HSE06 hybrid DFT run on AlMn2B2 MAB phase, under biaxial strain of +2.4% in the (100) plane (remark: doubtful: the cells may be in different spin or electronic states, so their differences needn't come from the stated change) finished: average volume per atom = 9.1 A^3/atom [experiment: unstrained AlMn2B2 (Cmmm): volume = 9.35 Å³/atom (diffraction)]